Simulation summary

optB88-vdW run on monoclinic AlGaO3 in C2/m, No. 12 finished: calculated VBM–CBM gap = 3.47 eV; vs expt.: AlGaO3 (alloy, R-3c): band gap 6.45 eV (film, XPS energy-loss onset)
HSE06@PBE run on Ag2ClI in R-3m, No. 166 finished: calculated VBM–CBM gap = 1.59 eV